Compound & Space group & Case & experiment & Theory & Remark & Result \\
\hline
orthorhombic GeSi$_3$ & No. 42 & -1.5% uniaxial strain along [001] & - & DFT-PBEsol & - & energy relative to the unstrained cell 1.281 meV/atom; uniaxial stress, positive in tension -1.234 GPa \\
orthorhombic GdFePt & No. 74 & +2.4% biaxial strain in the (001) plane, other dimensions held & - & DFT-PBE & - & mean distance to the nearest neighbour 2.801 Å; shortest distance from Gd to its first shell of neighbours 3.091 Å; longest distance from Gd to its first shell of neighbours 3.380 Å \\
trigonal InVCSn & No. 156 & - & - & PET-OMat-S (machine-learned potential) & - & shear modulus (Hill average) 14.06 GPa; Young's modulus (Hill average) 39.15 GPa; elastic constant C11 64.08 GPa; elastic constant C12 44.83 GPa; elastic constant C13 60.77 GPa; elastic constant C33 141.0 GPa \\
trigonal Sc$_2$Ge$_2$Te$_5$ & No. 164 & - & - & GLLB-SC & - & calculated band gap 1.1 eV \\
wurtzite aluminum arsenide & - & on the lattice of GaAs & unstrained AlAs (zinc blende, F-43m): highest zone-centre phonon 363 cm⁻¹ (Raman) & DFT-r2SCAN & without LO-TO splitting & highest zone-center phonon frequency 367 cm⁻¹ \\
monoclinic Hf$_3$Zr$_3$N$_4$O$_6$ & No. 8 & - & - & MACE-MPA-0 (machine-learned potential) & - & shear modulus (Hill average) 75.89 GPa; Young's modulus (Hill average) 199.1 GPa; Poisson's ratio (Hill average) 0.312; longitudinal speed of sound in a polycrystal 6.336 km/s; transverse speed of sound in a polycrystal 3.313 km/s; elastic Debye temperature 453.2 K \\
kesterite-type CZTS & - & - & a = 5.455, c = 10.88 Å (single crystal, X-ray diffraction), density 4.56 g/cm³ (kesterite) & DFT-PBEsol & - & lattice constant a 5.376 Å; lattice constant c 10.76 Å; density 4.692 g/cm³; mean distance to the nearest neighbour 2.302 Å; shortest distance from Cu to its first shell of neighbours 2.274 Å; longest distance from Cu to its first shell of neighbours 2.276 Å \\
AuAg & P-6m2 & - & - & PET-OMAD-S (machine-learned potential) & - & bulk modulus 140 GPa \\